First-principles data

| Formula | Symmetry | System | Functional | Theoretical band gap [eV] | lab value |
|---|---|---|---|---|---|
| YIn2GaN4 | Cm, no. 8 | (010) facet, 8.9 Å slab | RPBE | 0.70 | - |
| Mg2ZnO3 | Immm, no. 71 | - | HSE06@PBE | 4.77 | - |
| Sn2Ge2S3Te | Pm | - | GW (G₀W₀@PBE) | 0.67 | - |
| Na2AlGaSi4O12 | C2, no. 5 | - | HSE | 6.50 | - |
| chalcopyrite MgSiAs2 | I-42d, no. 122 | - | GGA-PBEsol | 1.06 | optical gap 1.83 eV (at an unstated temperature) |
| InGaAs2 | - | (100) film, about 12 Å thick ({11-20} on the underlying hexagonal axes), with Sb for the outermost As | PBEsol+D3(BJ) | 0.91 | - |
| Ga3AlN4 | Pm, no. 6 | - | PBE0@PBE | 4.15 | Ga3AlN4 (alloy, P63mc): band gap 3.95 eV (film, 106 nm, 300 K, spectroscopic ellipsometry) |
| Nb2O5 | Pmmn, no. 59 | - | PBE0@PBE | 4.91 | Nb2O5 (amorphous): band gap 3.4 eV |